DFT results

compound	symmetry	system	theory	remark	top zone-centre optical mode [1/cm]	experimental value
Al3P2As	I-4m2	-	PET-OMat-S (machine-learned potential)	without LO-TO splitting	432	-
TaGa₂	No. 191	-	PET-OMAD-S (machine-learned potential)	without LO-TO splitting	223	-
ZrTiN	No. 31	-	PET-OMat-S (machine-learned potential)	without LO-TO splitting	538	-
B2 CoAl	-	at 3 GPa	EAM (force field)	without LO-TO splitting	389	-
InGaN2	P-4m2	-	GGA-PBEsol	without LO-TO splitting	614	-
Li₈SnO₆	No. 148	-	GGA-PBEsol	without LO-TO splitting	633	-
V₂CN	No. 187	-	r²SCAN	without LO-TO splitting	699	-
GaAlBAs₃	No. 156	+1% equibiaxial strain in (112̄0)	GGA-PBEsol	without LO-TO splitting	615	-
geikielite (MgTiO₃)	No. 148	-	PET-OMAD-S (machine-learned potential)	without LO-TO splitting	695	highest zone-centre phonon 714 cm⁻¹ (powder, 293 K, Raman spectroscopy)
LuAsO3	R-3c	-	GGA-PBEsol	without LO-TO splitting	559	-
RhO2	P42/mnm	-	GGA-PBEsol	without LO-TO splitting	742	-
WC-type MoP	-	-	GGA-PBEsol	without LO-TO splitting	412	highest zone-centre phonon 409 cm⁻¹ (single crystal, Raman at room temperature)